First-principles data

tetragonal magnesium zinc selenide MgZnSe₂ in P4̄m2
functional: HSE06@PBE
calculated smallest direct gap: 2.652 eV

monoclinic TiSiN₂O in Cm
functional: MACE-MPA-0 (machine-learned potential)
remark: without LO-TO splitting
highest zone-center phonon frequency: 915 cm-1

monoclinic titanium ruthenium oxide TiRuO₄ in P2₁/c, under an applied pressure of 2.5 GPa
functional: rSCAN
density of states within about 0.4 eV of the Fermi level: 0.637 states/eV per atom
largest spin moment on one atom: 0.000 μB

indium selenide InSe, ultrathin sheet, both in-plane lattice constants changed by +2%
functional: PBEsol+D3(BJ)
lowest optical phonon at the zone centre (negative if imaginary): 35.67 cm⁻¹

monoclinic BaSi₂O₅ in C2/m
functional: DFT (PBE)
volume: 11.7 Å³/atom
experiment: BaSi2O5 (Pnma): volume 15.05 Å³/atom (diffraction)

orthorhombic Al₃TaLaSr₃O₁₂ in Amm2, +0.8% axial strain in the [100] direction
functional: DFT (PBEsol)
density of states within about 0.4 eV of the Fermi level: 0.252 states/eV per atom
energy relative to the unstrained cell: 0.540 meV/atom
uniaxial stress, positive in tension: 2.013 GPa

NbV in Pm-3m, on the lattice of NbW
functional: PBE+SOC
remark: doubtful
largest spin moment on one atom: 0.000 μB

monoclinic In₂GeSiO₇ in Cm, -3% axial strain in the [100] direction
functional: GLLB-SC
mean electron effective mass: 0.36 m_e

CdSn3S4 in P4mm, at 6 GPa
functional: DFT (PBEsol)
density of states within about 0.2 eV of the Fermi level: 0.262 states/eV per atom

tetragonal magnesium zinc antimonide MgZn₅Sb₄ in P4̄2m, under an applied pressure of 4.5 GPa
functional: DFT (PBE)
lattice constant a: 6.166 Å
lattice constant c: 6.384 Å
density: 5.735 g/cm³
mean distance to the nearest neighbour: 2.681 Å
shortest distance from Zn to its first shell of neighbours: 2.649 Å
longest distance from Zn to its first shell of neighbours: 2.713 Å

CrLiSi₂O₆ pyroxene in C2/c, ferromagnetic
functional: r2SCAN+rVV10
volume: 10.1 Å³/atom
experiment: CrLiSi2O6 (C2/c): volume 10.15 Å³/atom (335 K, diffraction)

tetragonal cadmium iodide CdI₂ in P4₂/nmc, in the HgI₂ lattice
functional: HSE06 hybrid DFT
calculated band gap: 3.14 eV
experiment: unstrained CdI2 (phase not stated): band gap 3.1 eV (bulk)

monoclinic intermetallic CoCu₂ in C2/m
functional: DFT (PBE)
density of states within about 0.2 eV of the Fermi level: 0.992 states/eV per atom
spin polarisation near the Fermi level: -67.96 %
largest spin moment on one atom: 1.621 μB

rhombohedral Bi
functional: WC
volume: 34.4 Å³/atom
experiment: volume 35.38 Å³/atom (diffraction)

rhombohedral SnHg₄Se₄Te in R3m
functional: rev-vdW-DF2
formation energy: -0.15 eV/atom

orthorhombic GeSi₂ in Imm2, under an applied pressure of 1 GPa
functional: DFT (PBEsol)
lowest optical phonon at the zone centre (negative if imaginary): 95.68 cm⁻¹